Computed values

According to PBE0@PBE, Cd₆Se₅Te (Cm) (+0.75% biaxial strain in the (010) plane) has a calculated band gap of 1.71 eV.
At the r2SCAN0 level, AlBAs2 (P-4m2) shows a calculated band gap of 2.15 eV.
According to PBE0@PBE, In₃GaTeSe₃ (Pm) (-0.75% biaxial strain in the (001) plane) has a calculated band gap of 1.70 eV.
At the WC level, CsAuCuCl₃ (Ama2) shows a calculated band gap of 1.20 eV.
At the PBE0@PBE level, Sn2GeSiO8 (Cmmm) (-1.5% biaxial strain in the (010) plane, other dimensions held) shows a calculated band gap of 4.49 eV.
At the HSE06 level, a 2D sheet of PbO shows a calculated band gap of 3.36 eV.
At the HSE06@PBE level, Na₂KS₃ (Amm2) (+0.75% uniaxial strain along [100]) shows a calculated band gap of 2.18 eV.
Experimentally, Bi2Te3 (rhombohedral tetradymite, R-3m) has a band gap of 0.13 eV (earlier experiments). At the HSEsol level, Bi₂Te₃ (C2/c) shows a calculated band gap of 0.37 eV.
According to LDA+SOC, Sc2Bi2AsCl (P3m1) has a calculated band gap of 0.00 eV.
At the GW (G₀W₀@PBE) level, SnCO₄ (I-4) (-1.2% biaxial strain in the (001) plane) shows a calculated band gap of 4.64 eV.
According to HSEsol, YF₃ (Pm-3m) has a calculated band gap of 9.28 eV.
According to PBEsol, ScYAl2O6 (R32) (at 4.5 GPa) has a calculated band gap of 4.10 eV.
At the HSE06@PBE level, MgCd2ZnS4 (P3m1) shows a calculated band gap of 2.42 eV.
According to PBE0@PBE, Ca₄Te₃Se (Pm-3m) has a calculated band gap of 3.13 eV.
At the PBE level, Mg₂SnGeN₄ (Pc) (+2% uniaxial strain along [001], other dimensions held) shows a calculated band gap of 1.88 eV.
At the r2SCAN level, AuSb₄ (Ccce) shows a calculated band gap of 0.00 eV.